| Compound | Space group | System | Method | Remark | Result | measured |
|---|---|---|---|---|---|---|
| Fe5O3Br9 | Cm, monoclinic | - | the learned potential PET-OMATPES (at r2SCAN+U+rVV10's structures) | - | height by a learned potential above the mixture, or above the other try 106 meV per atom; pressure by a learned potential at DFT's cell 1.2 GPa | - |
| Lu3O4F | R-3m, rhombohedral | - | PBE | - | density 9.26 g/cm³; energy above competing phases 140 meV/atom; cohesive energy 6.75 eV/atom | - |
| KZr2Se6 | Immm | - | r2SCAN+rVV10 | - | volume 24.5 Å³/atom | - |
| YbBiO4 | I41/a | - | the Hubbard-I limit (on PBEsol, with multiplets scaled to measurement) | - | f ion's valence in the Hubbard-I limit 3; energy to bring an electron from the filled bands into the f shell, in the Hubbard-I limit 4.2 eV | - |
| Sc4OsCl4 | C2/c, monoclinic | - | r²SCAN | - | formation energy -1.70 eV/atom | - |
| TaNi2 | I4/mmm, tetragonal | - | r²SCAN | - | bulk modulus 235 GPa | - |
| Pb2BeF6 | C2, monoclinic | - | PBE | - | formation energy -2.64 eV/atom | - |
| La3ThO5N | Pm, monoclinic | - | r²SCAN | - | magnetic moment 0.00 μB/atom | - |
| Mn2NiP | P4/nmm | - | r2SCAN+rVV10 | - | magnetic moment 0.40 μB/atom | - |
| Er3Pd2B14 | Cmmm, orthorhombic | - | r²SCAN | 4f moments left out | magnetic moment 0.00 μB/atom | - |
| Hf3Co4Cu2Al3 | P3m1, trigonal | - | r²SCAN | - | formation energy -0.45 eV/atom | - |
| Li2Ag5F12 | P-1 | - | r²SCAN | - | magnetic moment 0.00 μB/atom | - |
| cubic KOsO3 | - | - | r2SCAN+rVV10 | - | magnetic moment 0.00 μB/atom | - |
| Ca2Co3O8 | P-1, triclinic | - | r2SCAN+U | - | formation energy -1.74 eV/atom | - |
| BaSrCuO3 | Imm2 | - | r²SCAN | - | formation energy -2.23 eV/atom | - |
| Cs2HfBr6 | P-3m1 | - | r2SCAN+rVV10 | - | magnetic moment 0.00 μB/atom | - |
| Ru2Sb | Fm-3m, cubic | no spin | r2SCAN+rVV10 | - | volume 18.0 Å³/atom | - |
| CsMnFeTe3 | Imm2 | - | r2SCAN+rVV10 | - | largest atomic moment 4.07 μB; magnetisation 0.00 T; lead of parallel spins over the best other order -313 meV per magnetic atom | - |
| V3Mn3BeGe2 | P-62m | - | r²SCAN | - | formation energy -0.27 eV/atom | - |
| KCuZrSe3 | Cmcm | - | HSE06 | - | computed band gap 1.01 eV | band gap = 0.9 eV (powder, diffuse reflectance) |
| Tl3BSe3 | P21/m, monoclinic | - | PBE | - | computed band gap 1.18 eV | - |
| Sr(OH)F·H2O | Pmc21, orthorhombic | compare: mixture | RPBE | - | volume in RPBE 11.34 Å³ per atom; formation energy in RPBE -1.790 eV per atom | - |
| B2 PtAl | Pm-3m, cubic | - | r²SCAN | - | bulk modulus 205 GPa | - |
| CsNaSnSe3 | Cmcm, orthorhombic | - | HSE06 | - | computed least direct gap 1.47 eV | - |